Simulation summary

| crystal | symmetry | case | functional | calculated smallest direct gap [eV] | experiment |
|---|---|---|---|---|---|
| hexagonal GaP | P6₃mc | in the GaAs lattice | HSE06@PBE | 1.657 | GaP (wurtzite, P63mc): band gap 2.13 eV (nanostructure, 4 K) |